{"formula": "La4ZrSi2O12", "sg": "R-3", "case": "-2.4% biaxial strain in the (0001) plane", "xc": "SevenNet-l3i5+D3(BJ) (machine-learned potential)", "average volume per atom [Å^3/atom]": 11.5}
{"formula": "FeNi", "sg": "C2/m, monoclinic", "xc": "revTPSS", "net spin moment [μ_B/atom]": 1.68, "expt.": "Fe0.5Ni0.5 (alloy, Fm-3m): saturation moment per atom = 1.65 μB (magnetisation)"}
{"formula": "diamond cubic Si", "sg": "Fd-3m", "xc": "GFN1-xTB (tight binding)", "Voigt–Reuss–Hill shear modulus [GPa]": 47.10, "Young's modulus (Voigt–Reuss–Hill average) [GPa]": 119.0, "elastic tensor component C11 [GPa]": 129.4, "elastic tensor component C12 [GPa]": 61.32, "elastic tensor component C44 [GPa]": 58.52, "polycrystalline Poisson's ratio ν (Hill average)": 0.264, "expt.": "shear modulus = 66.6 GPa (isotropic aggregate from single-crystal elastic constants), Young's modulus = 165 GPa (bulk), C11 = 165.8 GPa (diamond cubic, single crystal, 298 K, p-type, 410 ohm cm), C12 = 65.23 GPa (diamond cubic, single crystal), C44 = 79.6 GPa (cubic, single crystal, 298 K), Poisson's ratio = 0.23 (polycrystal)"}
{"formula": "CLi", "sg": "Immm, orthorhombic", "case": "-0.75% biaxial strain in the (100) plane", "xc": "PET-OMAD-S (machine-learned potential)", "average volume per atom [Å^3/atom]": 11.2, "expt.": "unstrained CLi (Immm): volume = 11.99 Å³/atom (diffraction)"}